Computed values

Task: estimate the Stillinger-Weber (force field) result for ordered Cd0.25Hg0.25Zn0.5Te (P-42m) (remark: without LO-TO splitting).
Answer: ω_max(Γ) 261 cm⁻¹

As measured, SrRu2O6 (P-31m) has a highest zone-centre phonon of 632.5 cm⁻¹ (layered hexagonal, Ru honeycomb, powder, 300 K, polarized Raman).
Task: estimate the r2SCAN result for SrRu2O6 (P-31m) (remark: without LO-TO splitting).
Answer: ω_max(Γ) 668 cm⁻¹